Simulation summary

Crystal & Symmetry & System & observed & Method & Result \\
\hline
δ-YH2 & - & - & YH2 (Fm-3m): plasma energy = 4.45 eV (film, ellipsometry) & r²SCAN & lowest principal value of ρe-ph at 300 K from the r2SCAN functional 15.97 micro-ohm cm; ρ_max/ρ_min over crystal directions in r2SCAN 1; phonon contribution to the resistivity at 77 K (Ziman formula, r2SCAN meta-GGA) 2.08 micro-ohm cm; r2SCAN relative temperature coefficient of the electron-phonon resistivity, d(ln ρ)/dT, at 300 K 0.41 % per K; electron mean free time in the Drude model at 300 K 13.6 fs; unscreened plasma frequency ωp from the r²SCAN functional 4.75 eV \\
RbSrBiO3 & P-3, No. 147 & - & - & r²SCAN & computed Eg 3.33 eV \\
KF3 & R-3m & temperature: 300 & - & PET-OMAD, anharmonic (SCPH), at 300 K (on a structure that the potential relaxed and DFT didn't) & SCPH atomic volume at 300 K using a machine learning interatomic potential 21.57 Å³/atom \\
RbMg2Ta3O10 & P4/mmm, No. 123 & - & - & HSE06 & volume 14.2 Å³/atom \\